compound & symmetry & method & volume [Å3/atom] & measured \\
\hline
rock-salt HfN & - & PET-MAD-S 1.6 (machine-learned potential) & 11.6 & volume 11.53 Å³/atom (diffraction) \\
ScInAl2N4 & Pm & GGA-PBE & 12.7 & - \\
In3Al3AsP2Bi3 & Cm & GGA-PBE & 30.2 & - \\
Al3InP2AsSb & Pmm2 & BLYP & 26.1 & - \\
K2BiNbO6 & Fm-3m & r²SCAN & 13.6 & - \\
ScZnAlO4 & R3m & MACE-MPA-0 (machine-learned potential) & 11.1 & - \\
AlBN2 & P-4m2 & r2SCAN+D3(BJ) & 8.0 & - \\
SnGe3 & P-4m2 & GGA-PBE & 26.9 & - \\
wurtzite HgS & - & GGA-PBEsol & 25.5 & HgS (F-43m): volume 25.05 Å³/atom (diffraction) \\
hexagonal delafossite ScCuO2 & - & r²SCAN & 12.7 & volume 12.74 Å³/atom (290 K, diffraction) \\
zinc-blende CdO & - & SevenNet-l3i5+D3(BJ) (machine-learned potential) & 16.8 & CdO (Fm-3m): volume 12.94 Å³/atom (diffraction) \\
YNi2Ge2 & I4/mmm & GGA-PBE & 16.3 & - \\
rhombohedral perovskite LaAlO3 & - & GGA-PBE & 11.2 & volume 10.85 Å³/atom (diffraction) \\
3R-NbS2 & R3m & optB88-vdW & 19.9 & - \\
BaLa2HfO6 & P21/c & SevenNet-l3i5+D3(BJ) (machine-learned potential) & 16.4 & - \\
aragonite-type SrCO3 & - & PBE+D3 & 13.4 & volume 12.95 Å³/atom (diffraction) \\
anti-NiAs-type NbN & - & GGA-PBE & 10.7 & volume 10.55 Å³/atom (diffraction) \\
Nb6AlGa & Pm-3 & r²SCAN & 17.3 & - \\
WMo3 & Cmmm & GGA-PBEsol & 15.5 & - \\
MgSiN2 & R3m & GGA-PBEsol & 10.8 & - \\
CaCdF4 & Pmmn & PET-MAD-S 1.6+D3(BJ) (machine-learned potential) & 13.1 & - \\
KTaS3 & R3m & GGA-PBEsol & 22.6 & - \\
HfSeS & Cm & PBE+D3(BJ) & 23.1 & - \\
Mg2GeSiN4 & P2_1 & GGA-PBEsol & 11.2 & - \\
Si3GeO8 & C2 & rigid-ion Morse (force field) & 14.5 & - \\
Li2SiO3 & Cmc2_1 & LDA & 9.3 & volume 9.83 Å³/atom (298 K, diffraction) \\
Sr2ZrSnO6 & P4/mmm & MACE-MPA-0 (machine-learned potential) & 14.3 & - \\
Sn3SiO8 & P2/m & GGA-PBE & 11.4 & - \\
Si3CSn2 & Imm2 & GGA-PBEsol & 20.1 & - \\
SnSiGe2 & R3m & MACE-MPA-0 (machine-learned potential) & 25.3 & - \\
Al2Co & P-3m1 & GGA-PBEsol & 13.3 & - \\
In2SiGeO7 & Imma & SevenNet-0+D3(BJ) (machine-learned potential) & 10.3 & - \\